DFT results

Crystal  Space group  Case  Functional  Remark  Result  experiment
Mg2AgIn  Pmm2  -  r²SCAN  -  reflectance at 450 nm 76 %; reflectance at 550 nm 77 %; reflectance at 633 nm 78 %; reflectance at 650 nm 79 %  -
AsGeIr2Sr  I4mm, tetragonal  -  r²SCAN  -  real part of the dielectric function at 633 nm 5.5; ε″(633 nm) 15  -
Sr2Ag3AuSn4  P-4m2  -  r²SCAN  -  Sr-site Vzz 1.57 ×10²¹ V/m²; η of the EFG at Sr 0.08; modulus of the strontium nuclear quadrupole coupling e²Qq/h 11.6 MHz; highest NQR transition frequency for Sr 1.93 MHz  -
AgBSe2  P21  -  r²SCAN+rVV10 shifted to the HSE06 gap  -  n (λ = 589 nm, E at 11° to a) 2.73; RI at 589 nm (along b) 2.81; n (λ = 589 nm, E at 15° to c) 3.27  -
EuO14P5  P2_1/c, monoclinic  -  r²SCAN  -  theoretical bandgap energy 0.64 eV  -
Zr3Ir2Au3  P-62m  193Ir Mössbauer spectrum  r²SCAN  -  Ir Mössbauer isomer shift with respect to iridium metal 1.73 mm/s  -
HfSn4V  I4/mcm, tetragonal  -  r²SCAN  -  formation energy per atom -0.08 eV/atom  -
CsMnN3O6  R3, rhombohedral  -  r²SCAN+U  -  formation energy per atom -0.86 eV/atom  -
B4Nb3Zr  Pmm2, orthorhombic  -  r²SCAN  -  theoretical bandgap energy 0.00 eV  -
Cs3SmTb2Te6  C2/m, monoclinic  -  r²SCAN+rVV10 shifted to the HSE06 gap  4f levels left out  theoretical onset–gap separation (E_onset − E_gap) 0.86 eV; direct-transition absorption onset at α = 10 × 10⁴ cm⁻¹ 2.82 eV; absorption coefficient at 589 nm from direct transitions 0.00 per μm; ideal solar cell efficiency for a 0.5 μm thick absorber with direct absorption only 5.3 %  -
Rb2ReS4  Pnma  -  r²SCAN+rVV10  -  theoretical bandgap energy 0.00 eV  -
Br4CuKNa  P2_1/m, monoclinic  -  r²SCAN+U+rVV10  -  atomic volume 28.5 Å^3/atom  -
CrTaO4  C2/m  -  r²SCAN+U  -  first-order pressure coefficient of the electronic gap 10.2 meV/GPa; theoretical slope of Eg versus the natural logarithm of volume -1.92 eV; theoretical direct-gap volume deformation potential aV -1.93 eV; logarithmic volume derivative of the magnetic moment 0.20; inverse volume compressibility 189 GPa  CrTaO4 (alloy, P42/mnm): bulk modulus 181 GPa
C6H2Br2N2O  P2_12_12_1, orthorhombic  -  r²SCAN+rVV10  -  O-site Vzz 19.1 ×10²¹ V/m²; η of the EFG at O 0.25; modulus of the oxygen nuclear quadrupole coupling e²Qq/h 11.8 MHz; highest NQR transition frequency for O 3.51 MHz  -
Br3Ce3Ga  Pm-3m, cubic  -  r²SCAN+rVV10  -  electron occupation of the 4p subshell per gallium atom 2.2; band center ε_4p − EF of occupied Ga states -1.29 eV; electron occupation of the 4p subshell per bromine atom 5.2; band center ε_4p − EF of occupied Br states -5.92 eV  -
CuIrRhZr  Pmmm, orthorhombic  -  r²SCAN  -  unscreened intraband plasma energy 4.45 eV; lowest of the three principal unscreened plasma energies 3.57 eV; lowest plasmon excitation energy 13.33 eV; total solar absorptance of an opaque surface 42 %; visible light transmittance of a 10 nm film 12 %; hyperbolic spectral bandwidth Δ(ħω) 0.00 eV  -
MnS8Sc3Tl3  R-3m, rhombohedral  -  r²SCAN  -  shortest Mn–S bond length 2.41 Å; shortest Sc–S bond length 2.57 Å; shortest Tl–S bond length 3.18 Å  -
Ba2Br2CdO2  C2/m, monoclinic  -  r²SCAN+rVV10  -  Ba-site Vzz 11.2 ×10²¹ V/m²; η of the EFG at Ba 0.54; modulus of the barium nuclear quadrupole coupling e²Qq/h 63.7 MHz; highest NQR transition frequency for Ba 33.3 MHz; Cd-site Vzz -34.8 ×10²¹ V/m²; η of the EFG at Cd 0.06  -
CaYIn2  P4/mmm  -  r²SCAN  -  Ca-site Vzz 0.68 ×10²¹ V/m²; η of the EFG at Ca 0.00; modulus of the calcium nuclear quadrupole coupling e²Qq/h 0.666 MHz; highest NQR transition frequency for Ca 0.143 MHz; Y-site Vzz -1.98 ×10²¹ V/m²; η of the EFG at Y 0.00  -
Pt3RuY4  P4/mmm, tetragonal  -  r²SCAN  -  small-sphere absorption in water over the 400–700 nm range 26 μm²/μm³; small-sphere absorption in water over the 700–1350 nm range 5.3 μm²/μm³  -
TiTaSn4  I4/mcm  -  r²SCAN  -  CIELAB lightness L* 75; a* (CIELAB colour) 1; b* value 0.00; C* value in CIELAB color space 1  -
InSn4Sr  F-43m, cubic  -  r²SCAN  -  density of states at the Fermi energy 0.50 per eV per atom  -
As4LaNi6  P-6m2, hexagonal  -  r²SCAN  -  reflectance at 450 nm 41 %; reflectance at 550 nm 46 %; reflectance at 633 nm 47 %; reflectance at 650 nm 47 %  -
K5CuP2  R-3m  -  r²SCAN+rVV10  -  atomic volume 28.3 Å^3/atom  -